PBEsol run on CdBe3SSe3 (R3m) finished: mean electron mass = 0.82 m_e
LDA run on Ba2TiSnO6 (Fm-3m) finished: volume = 13.1 Å³/atom
PBEsol run on Sr5Si3 (I4/mcm), +1.5% biaxial strain in the (001) plane, other dimensions held finished: energy relative to the unstrained cell = 3.069 meV/atom, mean in-plane stress, positive in tension = 1.213 GPa
PBEsol run on HfTiNb2N4 (P2/m), -1% uniaxial strain along [001] finished: lattice constant a = 5.353 Å, lattice constant b = 3.086 Å, lattice constant c = 5.329 Å, density = 9.355 g/cm³, mean distance to the nearest neighbour = 2.156 Å, shortest distance from Ti to its first shell of neighbours = 2.129 Å
PBE run on 4H-SiC (P63mc), at 10 GPa (remark: without LO-TO splitting) finished: top optical phonon = 937 cm-1; vs measured: SiC (3-layer polytype, F-43m) at ambient pressure: highest zone-centre phonon 795 cm⁻¹ (Raman)
PBEsol run on MnCoPd3Ni3 (P-4m2), +0.5% biaxial strain in the (001) plane finished: net moment = 1.05 μB/atom
r2SCAN run on Ni3Fe (Pmmn), +3% biaxial strain in the (001) plane finished: density of states within about 0.2 eV of the Fermi level = 0.768 states/eV per atom, spin polarisation near the Fermi level = -63.33 %, largest spin moment on one atom = 3.157 μB; vs measured: unstrained Ni3Fe (phase not stated): ordered moment 2.91 μB (for Fe)
PBEsol run on Sc4InN5 (C2/m) finished: lowest optical phonon at the zone centre (negative if imaginary) = 128.2 cm⁻¹, mean electronic relative permittivity = 10.02, long-wavelength refractive index (mean over directions) = 3.165
vdW-DF-cx run on Ag3Cu3Bi2 (Pmm2), -1.5% biaxial strain in the (001) plane finished: density of states within about 0.2 eV of the Fermi level = 0.384 states/eV per atom, energy relative to the unstrained cell = 1.035 meV/atom, mean in-plane stress, positive in tension = -0.681 GPa
PBE run on α-germanium telluride (R3m), -1.5% biaxial strain in the (11-20) plane, other dimensions held finished: lowest optical phonon at the zone centre (negative if imaginary) = 90.42 cm⁻¹
HSE06@PBE run on stishovite (silica) (P42/mnm), -3.6% uniaxial strain along [110], other dimensions held finished: theoretical smallest direct gap = 7.975 eV; vs measured: unstrained SiO2 (P42/mnm): optical gap 8.75 eV (single crystal, 290 K, optical absorption threshold)
PET-OMAD-S (machine-learned potential) run on Ta5Pt3Si8 (Pm) finished: lowest optical phonon at the zone centre (negative if imaginary) = 52.19 cm⁻¹